First-principles data

Mg2Zn3O5 (space group Imm2) (-1% biaxial strain in the (010) plane) was studied in DFT (PBEsol), where its unit-cell parameter a equals 3.200 Å, its b equals 16.24 Å, its lattice constant c equals 4.514 Å, its theoretical density equals 4.597 g/cm³, its average nearest-neighbor distance ⟨dNN⟩ equals 1.963 Å and its minimum distance from Zn to its nearest neighbors equals 1.964 Å.
Within DFT (PBE), Pd8PI (space group P-4) is found to have a unit-cell parameter a of 5.305 Å, a lattice constant c of 5.889 Å, a theoretical density of 10.11 g/cm³ and an average nearest-neighbor distance ⟨dNN⟩ of 2.409 Å.
When unstrained ZnS (wurtzite 2H, P63mc) is measured, a = 3.81, c = 6.24 Å and the density is 4.09 g/cm³ (X-ray density). wurtzite ZnS (-1% biaxial strain in the (0001) plane) was studied in DFT (PBE), where its unit-cell parameter a equals 3.808 Å, its lattice constant c equals 6.344 Å, its theoretical density equals 4.062 g/cm³, its average nearest-neighbor distance ⟨dNN⟩ equals 2.344 Å, its minimum distance from S to its nearest neighbors equals 2.344 Å and its longest S–X distance (X = first-shell neighbor) equals 2.358 Å.
PbWS2Se2 (space group P2/m) (-0.8% uniaxial strain along [001]) was studied in rev-vdW-DF2, where its unit-cell parameter a equals 5.673 Å, its b equals 3.395 Å, its lattice constant c equals 7.219 Å, its theoretical density equals 7.383 g/cm³, its average nearest-neighbor distance ⟨dNN⟩ equals 2.523 Å and its minimum distance from W to its nearest neighbors equals 2.424 Å.
Co4HfZrSi4 (space group C2/m) (-0.8% biaxial strain in the (001) plane) was studied in DFT (PBEsol), where its unit-cell parameter a equals 10.19 Å, its b equals 3.675 Å, its lattice constant c equals 7.443 Å, its theoretical density equals 7.883 g/cm³, its average nearest-neighbor distance ⟨dNN⟩ equals 2.340 Å and its minimum distance from Hf to its nearest neighbors equals 2.851 Å.
Within r2SCAN meta-GGA, W2MoGeSi5 (space group Cm) (+2% biaxial strain in the (001) plane) is found to have a unit-cell parameter a of 8.028 Å, a b of 4.659 Å, a lattice constant c of 7.902 Å, a theoretical density of 8.826 g/cm³, an average nearest-neighbor distance ⟨dNN⟩ of 2.600 Å and a minimum distance from W to its nearest neighbors of 2.572 Å.
Within DFT (PBEsol), ZrTiSiGe (space group Pmm2) (-3% uniaxial strain along [100]) is found to have a unit-cell parameter a of 3.655 Å, a b of 3.888 Å, a lattice constant c of 4.610 Å, a theoretical density of 6.078 g/cm³, an average nearest-neighbor distance ⟨dNN⟩ of 2.673 Å and a minimum distance from Ge to its nearest neighbors of 2.670 Å.
Ga5AlN6 (space group Cm) (-0.8% biaxial strain in the (001) plane) was studied in DFT (PBEsol), where its unit-cell parameter a equals 11.59 Å, its b equals 3.144 Å, its lattice constant c equals 7.570 Å, its theoretical density equals 5.731 g/cm³, its average nearest-neighbor distance ⟨dNN⟩ equals 1.921 Å and its minimum distance from Al to its nearest neighbors equals 1.892 Å.
MnTlOF3 (space group P21) was studied in PBE+U, where its unit-cell parameter a equals 5.752 Å, its b equals 5.025 Å, its lattice constant c equals 6.454 Å and its conventional-cell β equals 105.6 degrees.
Experimentally, BeBr2 (Ibam) has a = 5.569, b = 10.405, c = 5.543 Å (diffraction, on the paper's own axes). Experimentally, unstrained BeBr2 (orthorhombic, Ibam) has a density of 3.465 g/cm³ (298 K). alpha-BeBr2 (+3% uniaxial strain along [001]) was studied in PBE+D3(BJ), where its unit-cell parameter a equals 5.511 Å, its b equals 10.30 Å, its lattice constant c equals 5.664 Å, its theoretical density equals 3.489 g/cm³, its average nearest-neighbor distance ⟨dNN⟩ equals 2.198 Å and its minimum distance from Br to its nearest neighbors equals 2.198 Å.
Within DFT (PBEsol), Nb2TiVO8 (space group Pmmm) (+3% biaxial strain in the (001) plane) is found to have a unit-cell parameter a of 3.041 Å, a b of 6.839 Å, a lattice constant c of 6.604 Å, a theoretical density of 4.989 g/cm³, an average nearest-neighbor distance ⟨dNN⟩ of 2.008 Å and a minimum distance from Ti to its nearest neighbors of 2.004 Å.
CdPTe3 (space group R-3) was studied in rev-vdW-DF2, where its unit-cell parameter a equals 7.090 Å, its lattice constant c equals 20.73 Å, its theoretical density equals 5.811 g/cm³, its average nearest-neighbor distance ⟨dNN⟩ equals 2.546 Å, its minimum distance from Te to its nearest neighbors equals 2.483 Å and its longest Te–X distance (X = first-shell neighbor) equals 2.483 Å.
When LiBiF6 (R-3) is measured, a = 5.181, c = 13.99 Å (powder XRD). Within DFT (PBE), LiBiF6 (space group R-3) (remark: doubtful) is found to have a unit-cell parameter a of 5.380 Å.
Experimentally, LiFePO4 (olivine, Pnma) has a = 10.324, b = 6.004, c = 4.694 Å (powder, Pnma setting, X-ray diffraction, on the paper's own axes). Experimentally, unstrained LiFePO4 (olivine, Pnma) has a density of 3.6 g/cm³ (theoretical (X-ray) density). Within DFT (PBEsol), olivine LiFePO4 (+1.5% uniaxial strain along [100]) (remark: not the ground state) is found to have a unit-cell parameter a of 10.38 Å, a b of 5.940 Å, a lattice constant c of 4.662 Å, a theoretical density of 3.644 g/cm³, an average nearest-neighbor distance ⟨dNN⟩ of 1.694 Å and a minimum distance from P to its nearest neighbors of 1.532 Å.
Within DFT (PBEsol), NaMoO3 (space group R-3c) (-0.5% biaxial strain in the (0001) plane) is found to have a unit-cell parameter a of 5.414 Å, a lattice constant c of 13.40 Å, a theoretical density of 4.888 g/cm³, an average nearest-neighbor distance ⟨dNN⟩ of 2.048 Å, a minimum distance from Mo to its nearest neighbors of 1.930 Å and a longest Mo–X distance (X = first-shell neighbor) of 1.930 Å.
Within DFT (PBE), GeSiO4 (space group P63) (at 12 GPa) is found to have a unit-cell parameter a of 4.725 Å, a lattice constant c of 8.773 Å, a theoretical density of 3.225 g/cm³, an average nearest-neighbor distance ⟨dNN⟩ of 1.619 Å, a minimum distance from O to its nearest neighbors of 1.582 Å and a longest O–X distance (X = first-shell neighbor) of 1.732 Å.